Zr<sub>3</sub>S in Cmcm, no. 63 by r²SCAN+SOC => DOS near E<sub>F</sub> (about ±0.2 eV) 0.537 states/eV per atom
WMoSe<sub>2</sub>Te<sub>2</sub> in P-3m1, no. 164, vanadium at the W position, 1 in 6 by DFT (LDA) => computed width of the largest electronic gap close to E<sub>F</sub> 0.227 eV, computed energy gap between occupied and unoccupied states 0.000 eV
Lu<sub>2</sub>MnSe<sub>4</sub> in I4<sub>1</sub>/amd, no. 141 by DFT-HSE06 => computed width of the largest electronic gap close to E<sub>F</sub> 1.553 eV, computed energy gap between occupied and unoccupied states 1.553 eV, maximum local spin moment 4.502 μB
fcc rhodium, Zr substitutional (ZrRh), 1 in 27 by DFT-HSE06 => DOS near E<sub>F</sub> (about ±0.4 eV) 0.913 states/eV per atom
La<sub>3</sub>ScO<sub>6</sub> in Cmc2<sub>1</sub>, no. 36, N at the O position (NO) (site 1 of 4), 1 in 24 by MACE-MPA-0 (machine-learned potential) => substitutional energy 5.0 eV
AgInSeTe in R3m, (11-20) surface, 8.9 Å film by DFT-r2SCAN => surface energy 0.1 J m-2
bismuth selenoiodide (010) surface in Pnma, no. 62, 6.3 Å film by HSE06@PBE => EA 3.9 eV [expt.: BiSeI (Pnma): electron affinity = 4.1 eV (film, UPS ionisation energy minus the measured optical gap)]
LuCo<sub>3</sub>B<sub>2</sub> in P6/mmm, no. 191, neutral vacant Co site (VCo), 36-atom cell, from the pure elements by PET-OMat-S (machine-learned potential) => energy of formation 2.4 eV
Pt<sub>3</sub>Sn<sub>4</sub> in R-3m, no. 166, neutral vacant Sn site (VSn) (7-fold site), 28-atom cell by DFT-r2SCAN => DOS near E<sub>F</sub> (about ±0.4 eV) 0.329 states/eV per atom
Cu<sub>5</sub>Al<sub>2</sub> in R-3m, no. 166 by BEEF-vdW => DOS near E<sub>F</sub> (about ±0.2 eV) 0.271 states/eV per atom
Co<sub>2</sub>Pd<sub>6</sub>Ni (100) surface in Fmmm, no. 69, 5.7 Å film by DFT-HSE06 (remark: doubtful: it includes the strain energy of another functional's geometry) => surface energy 1.5 J m-2
ZrWMo<sub>2</sub>S<sub>8</sub> in P-6m2, no. 187 by r²SCAN+SOC => DOS near E<sub>F</sub> (about ±0.4 eV) 0.134 states/eV per atom
ScCoCuIn in F-43m, no. 216, neutral vacant In site (VIn), 32-atom cell by PBEsol+DMFT => largest persistent d-electron local moment in the paramagnet 0.692 μB, maximum short-time (τ = 0) d-shell moment 1.509 μB
Ca2Pb4Te2Se3S in Pmmm by DFT (LDA) => hole conductivity effective mass (directional harmonic mean) 0.150 m0
KLaZrSnO<sub>6</sub> in I-4, no. 82 by HSE06@PBE => computed band gap 6.0 eV
WVS₄ in #164, Cr incorporated on the vanadium sublattice, sublattice concentration 1/6 by HSE06+D3(BJ) => substitutional energy 1.6 eV
LaRuIrB2 in I-4m2 by DFT-PBEsol => cell volume per atom 15 Å3/atom
Sc<sub>3</sub>Se in Pnma, no. 62, neutral vacant Se site (VSe), 32-atom cell by HISS => DOS near E<sub>F</sub> (about ±0.4 eV) 0.660 states/eV per atom
SrRh2O6 in P-31m, (11-20) surface, 5.2 Å film by r²SCAN+D3(BJ)-ATM => maximum local spin moment 0.000 μB
Sc<sub>2</sub>Ni<sub>2</sub>Zn, (010)-oriented film, about 8 Å thick (on the ordered crystal's own axes), with Co for the outermost Ni by DFT-PBEsol => DOS near E<sub>F</sub> (about ±0.2 eV) 0.778 states/eV per atom
CaAu2Al in Pnma, In substituting for Al, 1 in 8 by DFT-r2SCAN => DOS near E<sub>F</sub> (about ±0.4 eV) 0.325 states/eV per atom
BiSb5Se6Te3 in P1, neutral Se vacancy (site 6 of 6), 30-atom cell, from the pure elements by PET-MAD-S 1.6+D3(BJ) (machine-learned potential) => energy of formation 1.7 eV
Bi<sub>2</sub>Sb<sub>4</sub>S<sub>3</sub>Te<sub>6</sub> in Cm, no. 8, 2D slab, 2 layers by HSE06+D3 => EA 4.5 eV
ordered BaSi<sub>0.75</sub>Ge<sub>2.25</sub> in Cm, no. 8 by HSE12s => DOS near E<sub>F</sub> (about ±0.4 eV) 0.331 states/eV per atom
TaVMo in P4/nmm, no. 129 by DFT-PBEsol => cell volume per atom 15 Å3/atom
orthorhombic lanthanum tantalate, Co at the Ta position (CoTa), 1 in 4 by DFT-PBEsol => net spin magnetisation per cell 2 μB, maximum local spin moment 1.200 μB
α-silver gallium oxide, Sb at the Ag position (SbAg), 1 in 7 by DFT-r2SCAN => net spin magnetisation per cell 1.996 μB, maximum local spin moment 0.443 μB
Au<sub>4</sub>AgZn<sub>2</sub>Al in R-3m, no. 166, neutral Au antisite on the Ag site (AuAg), 32-atom cell by r²SCAN+SOC => DOS near E<sub>F</sub> (about ±0.4 eV) 0.256 states/eV per atom
HfTi<sub>2</sub>Te<sub>5</sub>Se in Cc, no. 9 by r²SCAN+D3(BJ) => E<sub>form</sub> -1.0 eV per atom
protactinium tetrachloride (001) surface in I4<sub>1</sub>/amd, no. 141, 5.6 Å film by DFT-r2SCAN => net magnetic moment μ 0.2 μ_B/atom
RuRh<sub>2</sub>Al<sub>3</sub> in P4/mmm, no. 123, neutral B interstitial (B<sub>i</sub>), 24-atom cell by optB88-vdW => DOS near E<sub>F</sub> (about ±0.4 eV) 0.259 states/eV per atom
Ga<sub>5</sub>AlAsSb<sub>5</sub> in Pm, no. 6, neutral F interstitial (F<sub>i</sub>), 24-atom cell, from the pure elements by DFT (LDA) (remark: doubtful: it includes the strain energy of another functional's geometry) => energy of formation -2.6 eV